Calculations on Pt4Cr [I4/m, No. 87] with r²SCAN (remark: not the ground state) yield a net moment of 0.58 μB per atom.
Calculations on SnZnNa2Se4 [Fmm2, No. 42] with r²SCAN yield a volume of 24.1 Å³ per atom.
With PET-OMat-S (machine-learned potential), we obtain for LaFe2Ga [P63/mmc] (remark: without LO-TO splitting) a top optical phonon of 278 cm⁻¹.
With HSE, we obtain for LaMnSbO6 [P312] (at 6 GPa) a largest spin moment on one atom of 2.731 μB.
Calculations on CoFe2Cr [I-4m2, No. 119] (on the lattice of CrFe2Rh) with optB86b-vdW (remark: doubtful) yield a density of states within about 0.2 eV of the Fermi level of 1.126 states/eV per atom, a mean Fermi velocity of 2.487 10⁵ m/s, a spin polarisation near the Fermi level of -52.54 % and a largest spin moment on one atom of 2.178 μB.
Calculations on VCuIn2S4 [Amm2, No. 38] with r²SCAN yield a net moment of 0.25 μB per atom.
With HSE, we obtain for TlBiF6 [Fm-3m, No. 225] (+2.4% uniaxial strain along [001], other dimensions held) a calculated band gap of 3.37 eV.
Calculations on Al3NiRu [P3m1] with HSE yield a calculated band gap of 0.00 eV.
With PET-OMAD-S (machine-learned potential), we obtain for LuVN2 [P63/mmc] a volume of 10.2 Å³ per atom.
Calculations on Pb2Ru2LaSr [P4mm, No. 99] with GGA-PBEsol yield an energy of formation of -0.18 eV per atom.
With r²SCAN-L, we obtain for W2CoPt [Pmmm] a density of states within about 0.2 eV of the Fermi level of 0.611 states/eV per atom, a mean Fermi velocity of 4.014 10⁵ m/s, a spin polarisation near the Fermi level of 24.55 % and a largest spin moment on one atom of 0.808 μB.
With r²SCAN+rVV10, we obtain for Pt3NiO8 [P-3m1, No. 164] a hole mass (harmonic mean over directions) of 2.317 m_e.
Calculations on CdLaPTe [R-3m, No. 166] with SevenNet-0 (machine-learned potential) (remark: without LO-TO splitting) yield a top optical phonon of 233 cm⁻¹.
Calculations on Rh2O3(II)-type Fe2O3 [Pbcn, No. 60] (-2.25% biaxial strain in the (100) plane, other dimensions held) with GGA-PBEsol yield a density of states within about 0.4 eV of the Fermi level of 0.753 states/eV per atom, a spin polarisation near the Fermi level of -77.28 % and a largest spin moment on one atom of 0.934 μB. In the lab, unstrained Fe2O3 (α, corundum, R-3c) shows an ordered moment of 5 μB (for Fe).
With r²SCAN, we obtain for V3B4 [Immm, No. 71] (+3% uniaxial strain along [001]) a volume of 8.6 Å³ per atom. As measured, unstrained V3B4 (Immm) has a volume of 8.62 Å³/atom (295 K, diffraction).
With GGA-PBEsol, we obtain for Pd5Si3 [Cmmm, No. 65] a volume of 13.9 Å³ per atom.